When a slab model of the (100) surface of Sc3SiN (thickness t ≈ 9 Å (ordered-cell indices)) is calculated with MS0, the calculated band gap is 0.0 eV. When Pb substituting for Te (4-fold site) in Ga2Te5 (I4/m) (1 in 20) is calculated with DD-r2SCANH, the calculated maximum bandgap in the neighbourhood of the Fermi energy is 1.497 eV and the calculated highest occupied to lowest unoccupied eigenvalue gap is 1.497 eV. As measured, Ga2Te5 (I4/m) has a smallest direct gap of 1.36 eV (film, optical absorption corrected for scattering). When V5Mo2 (#12) is calculated with PBEsol, the bulk modulus B0 is 220 GPa. We ran r2SCAN on the (11-20) TiNb2N3 surface (#187) (film thickness 8.7 Å) and found that its calculated band gap is 0.0 eV. When Ag3Pd3InSb (#44) is calculated with r2SCAN, the ΔEf is -0.2 eV atom⁻¹. We ran PBEsol on an O-for-P substitution (OP) (site 1 of 2) in Al2PN (#8) (1/9 substitution) (remark: doubtful: the cell isn't fully relaxed) and found that its calculated maximum bandgap in the neighbourhood of the Fermi energy is 1.027 eV and its calculated highest occupied to lowest unoccupied eigenvalue gap is 0.000 eV. We ran r2SCAN on Co6BPb2 (#225) and found that its volume is 13 Å³ per atom. We ran PBEsol on TaNb3N5 (#8) and found that its mean density of states in a window of roughly ±0.4 eV centred on EF is 0.225 states/eV per atom and its formation energy referenced to the I4/m phases of Ta4N5 and Nb4N5 is -6.278 meV/atom. When a neutral Hg vacancy (VHg) (site 1 of 4) in BeHg2Te3 (#156) (36-atom host supercell) is calculated with r2SCAN, the mean radial shift ⟨Δr⟩ of the defect's first neighbours (negative if inward) is -0.343 Å and the largest atomic shift in the host crystal is 0.370 Å. We ran GFN1-xTB (tight binding) on B substituting for Si (site 1 of 6) in SnSi6C4Ge3 (P1) (1 in 18) and found that its mean density of states in a window of roughly ±0.4 eV centred on EF is 0.104 states/eV per atom. When the (11-20) ZrAuIn surface (#186) (film thickness 11.4 Å) is calculated with HSE06 (remark: doubtful: it includes the strain energy of another functional's geometry), the γ_surf is 1.7 J/m². We ran PBEsol on Sc5RhGa4 (#123) and found that its bulk modulus B0 is 94 GPa. We ran r2SCAN+rVV10 on a neutral Ni vacancy (VNi) in Zr2PdNiCu2Ga2 (#115) (vs. pure elements, 32 atoms/cell) and found that its ΔEf is 1.0 eV. We ran r2SCAN on a Bi-for-As substitution (Bi_As) (8-fold site) in V3As2 (#83) (1/16 substitution) (remark: doubtful) and found that its mean density of states in a window of roughly ±0.4 eV centred on EF is 0.591 states/eV per atom, its spin polarisation in the vicinity of the Fermi level is 9.03 %, its total magnetic moment per cell is 22.82 Bohr magnetons and its largest single-site spin moment (m_max) is 1.939 Bohr magnetons. When a Sn-for-In substitution (SnIn) (next to 4 As) in In4AlN2As3 (#8) (1/12 substitution) is calculated with vdW-DF-cx (remark: doubtful: it includes the strain energy of another functional's geometry), the energy of substitution is 0.1 eV. We ran r2SCAN on a neutral Au-on-Br antisite in Ca2AuO2Br (R-3m) (24-atom cell, from the pure elements) and found that its ΔEf is 3.5 eV.